Calculated properties

ZnSiN2 (P3m1), In substituting for Si, under -0.75% of biaxial strain in the (0001) plane (on the ordered crystal's own axes), 25% In / PBEsol / calculated maximum bandgap in the neighbourhood of the Fermi energy 0.948 eV / calculated occupied-unoccupied gap 0.000 eV
trigonal SnGe2SeTe2 (#156), gallium at the germanium position (GaGe) (3-fold site), 1 out of 8 / PBE (remark: doubtful) / calculated maximum bandgap in the neighbourhood of the Fermi energy 0.214 eV
TiGeO4 (I41/a), neutral Ti-on-Ge antisite, 24-atom cell / LDA / calculated maximum bandgap in the neighbourhood of the Fermi energy 2.542 eV / calculated occupied-unoccupied gap 2.542 eV
CdZnTe2 (R3m) / optB88-vdW / calculated maximum bandgap in the neighbourhood of the Fermi energy 0.588 eV / calculated occupied-unoccupied gap 0.588 eV
monoclinic Ag3Cu5O4 (#8) / LDA / calculated maximum bandgap in the neighbourhood of the Fermi energy 0.342 eV / calculated occupied-unoccupied gap 0.342 eV
trigonal ordered W0.5Mo0.5Se1.5Te0.5 (#156), neutral selenium on the tellurium site (SeTe) (next to 3 W), calculated in a cell of 36 atoms / HSE06@PBE / calculated maximum bandgap in the neighbourhood of the Fermi energy 0.993 eV / calculated occupied-unoccupied gap 0.993 eV
tetragonal lithium indate (#141) / PBEsol / calculated maximum bandgap in the neighbourhood of the Fermi energy 1.945 eV / calculated occupied-unoccupied gap 1.945 eV; vs experiment: band gap 4.0 eV (tetragonal, powder, UV-vis diffuse reflectance)
tetragonal ordered Ga0.8Al0.2As (#82), neutral arsenic vacancy (VAs) (next to 4 Ga), calculated in a cell of 40 atoms / PBEsol / calculated maximum bandgap in the neighbourhood of the Fermi energy 0.601 eV / calculated occupied-unoccupied gap 0.000 eV; vs experiment: Ga0.8Al0.2As (alloy, F-43m): band gap 1.76 eV (film, low temperature, -400 mV bias, photocurrent onset)
monoclinic In2Ga3AlN6 (#6), neutral gallium vacancy (VGa) (site 2 of 3), calculated in a cell of 24 atoms / PBE (remark: doubtful: the moment doesn't fit the electron count, so bands are partly filled on this k-mesh) / calculated maximum bandgap in the neighbourhood of the Fermi energy 0.232 eV / calculated occupied-unoccupied gap 0.000 eV
tetragonal Mg2ZnO3 (#139), neutral oxygen vacancy (VO) (next to 5 Mg and 1 Zn), biaxial ε_∥ = +0.75% on (001), 30 atoms/cell / PBEsol / calculated maximum bandgap in the neighbourhood of the Fermi energy 2.160 eV / calculated occupied-unoccupied gap 2.160 eV
trigonal Al3PAs2 (#156), neutral phosphorus on the arsenic site (PAs) (site 1 of 2), calculated in a cell of 54 atoms / r²SCAN / calculated maximum bandgap in the neighbourhood of the Fermi energy 1.774 eV / calculated occupied-unoccupied gap 1.774 eV
boron nitride, 2D slab / PBE0@PBE / calculated maximum bandgap in the neighbourhood of the Fermi energy 6.317 eV / calculated occupied-unoccupied gap 6.317 eV
orthorhombic ordered Sn0.75Ge0.25O2 (#65), indium at the tin position (InSn) (site 2 of 2), 1 out of 6 / r²SCAN / calculated maximum bandgap in the neighbourhood of the Fermi energy 1.702 eV / calculated occupied-unoccupied gap 0.000 eV
monoclinic InGa3Al2N6 (#8) / HSE06@PBE / calculated maximum bandgap in the neighbourhood of the Fermi energy 2.799 eV / calculated occupied-unoccupied gap 2.799 eV
cubic potassium bromide (#221) / LDA / calculated maximum bandgap in the neighbourhood of the Fermi energy 3.765 eV / calculated occupied-unoccupied gap 3.765 eV; vs experiment: KBr (Fm-3m): band gap 7.6 eV
rhombohedral ordered In0.75Ga0.25P (#160) / r²SCAN / calculated maximum bandgap in the neighbourhood of the Fermi energy 0.895 eV / calculated occupied-unoccupied gap 0.895 eV; vs experiment: In0.75Ga0.25P (P63mc): band gap 1.6 eV (nanostructure, 10 K, photoluminescence assigned to band-to-band emission)
omeiite (OsAs2) (#58), neutral arsenic vacancy (VAs), calculated in a cell of 24 atoms / PBEsol / calculated maximum bandgap in the neighbourhood of the Fermi energy 0.443 eV / calculated occupied-unoccupied gap 0.000 eV; vs experiment: OsAs2 (Pnnm): optical gap 0.9 eV (at 300 K, by optical reflection, on a polycrystal)
cubic Ca3PbF8 (#221), sulfur at the fluorine position (SF), 1 out of 16 / MS2 / calculated maximum bandgap in the neighbourhood of the Fermi energy 3.562 eV / calculated occupied-unoccupied gap 0.892 eV
monoclinic TiSi2O6 (#5), fluorine at the oxygen position (FO) (site 3 of 3), 1 out of 24 / HSE06 / calculated maximum bandgap in the neighbourhood of the Fermi energy 3.100 eV / calculated occupied-unoccupied gap 2.647 eV / M_tot per cell 1 μ_B / largest atomic spin magnetic moment 0.587 μ_B
Sn4S7Se (Pm) / HSE06 / calculated maximum bandgap in the neighbourhood of the Fermi energy 1.528 eV / calculated occupied-unoccupied gap 1.528 eV
monoclinic ordered Zn0.25Cd0.75S (#8) / LDA / calculated maximum bandgap in the neighbourhood of the Fermi energy 0.977 eV / calculated occupied-unoccupied gap 0.977 eV
hexagonal copper indium disulfide (#194) / r2SCAN+rVV10 / calculated maximum bandgap in the neighbourhood of the Fermi energy 1.190 eV / calculated occupied-unoccupied gap 1.190 eV; vs experiment: CuInS2 (I-42d): band gap 1.5 eV (optical absorption and thermoreflectance)
hexagonal hafnium disulphide (#186), neutral interstitial sulfur (S_i), calculated in a cell of 24 atoms / HSE06 / calculated maximum bandgap in the neighbourhood of the Fermi energy 1.319 eV / calculated occupied-unoccupied gap 1.319 eV; vs experiment: undoped HfS2 (P-3m1): band gap 2.02 eV (300 K, transmittance and thermoreflectance)
rhombohedral TlVC2 (#160) / HSE06 / calculated maximum bandgap in the neighbourhood of the Fermi energy 0.810 eV / calculated occupied-unoccupied gap 0.810 eV